First-principles data

Compound	Symmetry	System	Method	Remark	Result	experiment
clean Cu(111)	-	reaction Hf(NMe2)4 → C8H23HfN4* + H* (by C-H scission; Hf(NMe2)4 = tetrakis(dimethylamido)hafnium) at a full inhibitor layer of diethyl sulfide (bound by Et2S → C4H9S* + ½ H2; 2.7 per nm²), supercell area 1.48 nm², p_gas = 10 Pa	transition-state theory on optB88-vdW//r2SCAN+rVV10	not checked against measurements; a product has no bond to the surface, and might desorb; assumes that the H is carried off; the inhibitors move aside, over an unknown barrier; with estimated vibrations	log10 of the site-normalised net rate (s⁻¹) at 150 °C, parallel reactions not considered -16.0; log10 of the site-normalised net rate (s⁻¹) at 250 °C, parallel reactions not considered -13.9; log10 of the site-normalised net rate (s⁻¹) at 350 °C, parallel reactions not considered -12.5	-
Al-terminated θ-CuAl2(110) / 4 atomic planes of hcp Ti(0001) / Al-terminated θ-CuAl2(110) junction	-	stack given from the bottom up, 1/3/1 in-plane cell matching, maximum strain 3.7%, parallel close-packed rows	r²SCAN	this method missed its lab check; an idealized interface	work of adhesion (W_adh) of the upper CuAl₂ to the Ti interlayer 3.50 J/m²	-
gas-phase reaction Al(CH3CH(CH3)O)(C2H5)2 → Al(CH3CH(CH3)O)(C2H5) + C2H5	-	-	RPBE//PBE0-D3(BJ)	not checked against measurements	298 K enthalpy of reaction 267.7 kJ/mol	-
the third transition state in the aqueous cleavage of the Si-Ge bond of Si(GeH3)(OH)2-GeH3 (a cluster model of SiGe) by water (helped by NH3)	-	3 further explicit waters, etchant at 1 mol/L, associative path; at this point: H transfer	ωB97M-V/SMD//B3LYP-D4	-	IAO partial charge of the central Si 1.53 e; partial charge on the leaving germanium from intrinsic atomic orbital analysis -0.14 e	-
amorphous mixed oxide of indium, gallium and zinc in the atomic proportions 3:1:2	-	O atom (bonded to 2 In and 2 Zn at 1.91 to 2.37 Å), defect-free, melt-quenched sample 2	LAK on r2SCAN geometries	such values missed their lab check; a learned potential made the glass	C_Q(¹⁷O) -2.29 MHz	-
Mo₂N (dimolybdenum nitride)	I4₁/amd	freestanding 0.4 nm thick membrane with (001) surface orientation, made, 6 ML thick	RPBE on rescaled r2SCAN geometries	this method missed its lab check on elements' work functions	electron work function 3.41 eV	-
gaseous Ir(OH)2	-	name: dihydroxoiridium	ωB97X-D3(BJ)	a ground state's spin is unsure	Hirshfeld charge on Ir 0.17 e; Hirshfeld partial charge of each hydroxide ligand -0.09 e; unpaired spin population on iridium from Hirshfeld analysis 0.82; Hirshfeld spin population on each OH ligand 0.09	-
the third intermediate in the aqueous cleavage of the Si-N bond of Si(NHSiH3)2(OH)-NHSiH3 (a cluster model of silicon nitride) by H3PO4 with H3O⁺	-	3 further explicit waters, etchant at 1 mol/L, its parts already together, associative path; at this point: adduct	ωB97M-V/SMD//B3LYP-D4	-	Wiberg bond index (WBI) for the Si-N bond to the departing group 0.46; IAO partial charge of the central Si 1.78 e; partial charge on the leaving nitrogen from intrinsic atomic orbital analysis -0.93 e	-
V_O–2H complex near the a-SiO₂/a-InGaZnO₄ interface in model 2	-	within non-crystalline SiO₂, 0.4 Å from interface no. 1	HISS	one site in one model; includes a wider rearrangement of the stack; the passivant doesn't stay bonded at the defect; an unsure charge correction; its depth differs with its charge; not checked against measurements	total binding energy with respect to 2 isolated H atoms (positive = stable), Fermi level at the a-InGaZnO₄ valence band edge 11.89 eV; total binding energy with respect to 2 isolated H atoms (positive = stable), Fermi level at the middle of the a-InGaZnO₄ band gap 8.34 eV	-
amorphous mixed oxide of indium, gallium and zinc in the atomic proportions 5:1:3	-	In atom (neighbours O at 2.04, 2.11, 2.22 and 2.23 Å; H at 1.84 Å; nearest metal In at 3.14 Å; 1.84 Å from the defect) at an O vacancy holding one H (charge -1; as H on metal; the missing O was bonded to 2 In, 1 Ga and 1 Zn; nearest metals In at 1.8 Å, In at 1.9 Å, In at 2.7 Å, In at 3.3 Å and Ga at 3.6 Å)	r²SCAN	not checked against measurements; a learned potential made the glass; it may ionize in a larger cell; metals trap two of the electrons, and in HSE06 such forms are almost never as stable as charge +1; without the cell's charged background, about 0.2 eV higher per unit of positive charge; with the core hole its sign may differ	In 1s XPS binding energy shift (initial-state approximation) referenced to the mean of all In sites in the defect-free film 0.17 eV; defect-induced initial-state shift in the In 1s binding energy of the same atom 0.31 eV	-
Cl-terminated Si(001)-(2×1)	-	reaction SiH4(g) + Cl* → H* + SiH3Cl(g) (exchange with a surface group; the two bonds swap partners) at a surface Ge atom next to Si, periodic surface cell, 2.36 nm²	ωB97M-V//r2SCAN+rVV10	not checked against measurements; other bonds change too	E_a from the adsorbed state 1.36 eV; E_TS relative to separated reactants 1.20 eV; energy barrier of the reverse surface reaction, from adsorbed products 1.53 eV	-
amorphous HfO₂ with 6.7 OH/nm²	-	reaction O-H* + Hf(MeCp)2Me2 → O-Hf(MeCp)Me2* + MeCpH (Hf(MeCp)2Me2 = dimethylbis(methylcyclopentadienyl)hafnium) at a full inhibitor layer of bis(dimethylamino)dimethylsilane (bound by SiMe2(NMe2)2 + H* → SiC4H12N* + C2H7N; 1.7 per nm²), simulation cell cross-section 1.19 nm²	rev-vdW-DF2//r2SCAN+rVV10	not checked against measurements; a higher saddle may lie on the way; a surface atom is drawn up, over an unknown barrier; an unconfirmed saddle; crowded by its periodic images; one patch of a glass that a learned potential made	activation barrier relative to the adsorbed state 3.24 eV	-
CH₃CH(CH₃)OH* → CH₃CH(CH₂)OH* + H* on Rh(111) precovered with 3.0 PF₃/nm²	-	cell cross-section 1.01 nm^2	harmonic transition-state theory on RPBE//rev-vdW-DF2	any barrier to entering the layer is left out; may be too fast, as any rise to the separated fragments isn't counted	log10 γ (reaction probability per gas-phase collision with the surface, no blocking by the layer, 300 °C) -15.1	-
non-crystalline In-Ga oxide of metal composition In:Ga = 1:5	-	In atom (bonded to 6 O; 2.48 Å from the defect) at interstitial H (charge +1; as a hydroxyl; nearest metals Ga at 2.4 Å, Ga at 2.5 Å, In at 2.5 Å, Ga at 2.8 Å and Ga at 2.9 Å)	r²SCAN	such values missed their lab check, which had only other elements; a learned potential made the glass	nuclear quadrupole interaction constant C_Q(¹¹⁵In) -160 MHz; quadrupolar asymmetry 0.57	-
ZrB₂ (zirconium diboride)	P6/mmm	point defect Hᵢ, H₂ partial pressure of 1 bar, provided no compound precipitates	RPBE on rescaled r2SCAN geometries	not checked against measurements	base-10 logarithm of the solid solubility of hydrogen at 100 °C in atoms per matrix atom -25.1; base-10 logarithm of the solid solubility of hydrogen at 400 °C in atoms per matrix atom -15.5; base-10 logarithm of the solid solubility of hydrogen at 800 °C in atoms per matrix atom -11.1	-
MgNiGe	Pnma	-	r²SCAN	-	length of lattice vector a 6.4509 Å; cell length b 4.0431 Å; lattice constant c 6.8792 Å	a = 6.474, b = 4.072, c = 6.943 Å (293 K, diffraction, on the paper's own axes)
α-cristobalite SiO2(101) with 4.9 single silanols per nm²	-	reaction O-SiMe2(NMe2)* + NH2 → O-SiMe(NMe2)(CH2)* + NH3 (hydrogen abstraction by a radical; following O-H* + SiMe2(NMe2)2 → O-SiMe2(NMe2)* + HNMe2; the grafted Si is bonded to one O of the surface), 1.63 nm² cell	ωB97M-V//r2SCAN+rVV10	not checked against measurements; depends on whether the radical takes a hydrogen bond	E_a from the adsorbed state 0.60 eV; E_TS relative to separated reactants 0.39 eV; energy barrier of the reverse surface reaction, from adsorbed products 0.79 eV	-
bare TiN(100) surface	-	C atom (bonded to 2 H and 2 C; one of 2 alike) of intact adsorbed BuNH2, adsorbed at an areal density of 0.86/nm²	PBEsol ΔSCF on r2SCAN+rVV10 geometries	its lab check passed, but had no case like this; the hole is probably overscreened in this small cell	C 1s BE (vs. E_F, one-point calibration to experiment) 286.39 eV	-
oxygen vacancy defect in a monoclinic-phase HfO₂(010) capacitor with top and bottom TiN(001) electrodes and 3.7 more oxygen atoms per nm²	-	3-fold Hf-coordinated site in m-HfO₂, 6.7 Å from the electrode's outermost plane at interface 2, 9.4×10¹³ cm⁻²	HSE	one site in one model; includes a wider rearrangement of the stack; a lone defect's would differ; not checked against measurements	defect formation energy at the electrode Fermi level, referenced to O₂ molecules 5.78 eV; scavenging energy of this site's O into the electrode onto an inner N site, the displaced N moving towards or into the interface (negative if favorable) 6.81 eV; scavenging energy for moving this site's O into an existing N vacancy in the electrode (negative = favourable) 1.98 eV; ΔE for O transfer from this site to the nearest interface (negative = exothermic) 3.54 eV	-
amorphous mixed oxide of indium, gallium and zinc in the atomic proportions 1:3:2	-	O atom (bonded to 1 In and 2 Ga; 3.36 Å from the defect) at an O vacancy holding one H (charge -1; as H on metal; the missing O was bonded to 3 Ga; nearest metals Ga at 1.4 Å, In at 2.1 Å, Zn at 2.4 Å, Ga at 3.3 Å and Ga at 3.4 Å)	r²SCAN	not checked against measurements; a learned potential made the glass; metals trap two of the electrons, and in HSE06 such forms are almost never as stable as charge +1; without the cell's charged background, about 0.2 eV higher per unit of positive charge; with the core hole its sign may differ	O 1s XPS binding energy shift (initial-state approximation) referenced to the mean of all O sites in the defect-free film 0.14 eV; defect-induced initial-state shift in the O 1s binding energy of the same atom -0.14 eV	-
the gas-phase dissociative ionization e⁻ + GaH2(OSiMe3) → GaH2⁺ + OSiMe3 + 2 e⁻	-	-	B2GP-PLYP-D3(BJ)//ωB97X-D3(BJ)	not checked against measurements	thermochemical onset at 0 K 11.85 eV	-
gaseous Si(tBu)Cl3	-	name: (tert-butyl)trichlorosilane	binary-encounter-Bethe (BEB) theory on Hartree-Fock orbitals with an ωB97M-V threshold	not checked against measurements	total electron-impact ionization cross section at 100 eV 20.9 Å²; total electron-impact ionization cross section at 200 eV 16.4 Å²; total electron-impact ionization cross section at 500 eV 9.49 Å²; total electron-impact ionization cross section at 1000 eV 5.72 Å²	-
CsCl-type RuAl(110)–rock-salt TaN(111)–CsCl-type RuAl(110) trilayer with 3 atomic planes of Ta-terminated TaN	-	stack listed bottom to top, 8:12:8 surface unit cells, maximum strain 3%, twist between close-packed rows of successive crystals 7° then 7°	r2SCAN + Landauer transport	this method missed its lab check on sharp joins of pure metals; an idealized interface; it has moments that may be an artifact	areal resistance 2.82 fΩ m²; average probability of electron reflection 79.2 %; Landauer G/A 0.2811 ×10¹⁵ S/m²	-
Mo (molybdenum)	Im-3m	exchange of a solute Pt atom with a neighboring Mo vacancy, d = 2.73 Å, Δ(x, y, z) = (0.5, 0.5, 0.5) in fractional coordinates	r²SCAN	not checked against measurements	forward hop barrier 0.95 eV	-
amorphous InGaZnO4	-	Ga atom (bonded to 4 O; 2.52 Å from the defect) at interstitial H (charge -1; as a hydroxyl; nearest metals Ga at 2.3 Å, Ga at 2.5 Å, Zn at 2.8 Å, In at 2.9 Å and In at 3.0 Å)	HSE06 on r2SCAN geometries	such values missed their lab check; a learned potential made the glass; it may ionize in a larger cell; metals trap two of the electrons, and in HSE06 such forms are almost never as stable as charge +1; includes a lasting rearrangement of the glass	C_Q(⁷¹Ga) 14.5 MHz	-
Zr₅AlSb₃	P6₃/mcm	crystal structure from r2SCAN	HSE06 + Boltzmann transport with a constant mean free path	not checked against measurements	transverse ordinary magnetoresistance Δρ/ρ_0 (three-axis mean, B × mean free path = 100 T·nm) 6.0 %; transverse ordinary magnetoresistance Δρ/ρ_0 (three-axis mean, B × mean free path = 1000 T·nm) 120 %; three-axis-averaged longitudinal orbital magnetoresistance at Bλ = 100 T·nm 3.1 %; three-axis-averaged longitudinal orbital magnetoresistance at Bλ = 1000 T·nm 28 %	-
breakup of the free negative ion BF₃⁻ into BF₂ and F⁻ fragments	-	-	ωB97M-V//ωB97X-D3(BJ)	not checked against measurements; the ion is at best metastable	dissociation energy at 0 K 3.42 eV	-
amorphous In-Ga-Zn oxide (In:Ga:Zn = 1:1:2)	-	O atom (of a hydroxyl; neighbours Zn at 2.00 Å (which has 4 O), Zn at 2.04 Å (4 O), In at 2.39 Å (6 O); H at 0.967 Å; 0.97 Å from the defect) at an O vacancy holding two H (charge +2; as one H on metal and a hydroxyl; the missing O was bonded to 2 In and 2 Zn; nearest metals In at 2.0 Å, Zn at 2.5 Å, In at 2.8 Å, Zn at 3.1 Å and Zn at 3.5 Å)	r2SCAN ΔSCF	a learned potential made the glass; without the cell's charged background, about 0.2 eV higher per unit of positive charge	O 1s binding energy relative to the average for oxygen in the defect-free film 1.98 eV	-
IrAl	Pm-3m	randomly placed interstitial O atoms, 11.8 per 100 lattice sites	r2SCAN on PBEsol geometries	a cell changed shape, which a film might not allow; not fully relaxed	rough proportion of the projected density of states (PDOS) at the Fermi energy due to iridium 94 %; rough proportion of the projected density of states (PDOS) at the Fermi energy due to aluminum 3 %; rough proportion of the projected density of states (PDOS) at the Fermi energy due to oxygen 4 %	-
gaseous WClBr2	-	name: dibromochlorotungsten	r2SCAN-D4//ωB97X-D3(BJ)	not checked against measurements	IE_v 8.04 eV; vertical electron affinity 1.49 eV; adiabatic EA 1.89 eV; vertical detachment energy of the anion 2.53 eV	-
silyl-transfer reaction Si(CH₃)₄ + SiH₄ → CH₃Si(CH₃)₂SiH₃ + CH₄ in the gas phase	-	-	PW6B95-D3(BJ)//ωB97X-D3(BJ)	not checked against measurements	Δ‡H at 298 K (singlet PES, referenced to separated reactants) 315.3 kJ/mol	-
gas-phase reaction Ru(Me-amd)2 → Ru(Me-amd) + Me-amd	-	Me-amd: N,N'-dimethylacetamidinato	a collision-limit estimate on r2SCAN-D4//PBE0-D3(BJ)	not checked against measurements; a ground state's spin is unsure	log10 k_∞ (s⁻¹), upper bound, 200 °C -27.3; log10 k_∞ (s⁻¹), upper bound, 300 °C -18.9; log10 k_∞ (s⁻¹), upper bound, 400 °C -13.0	-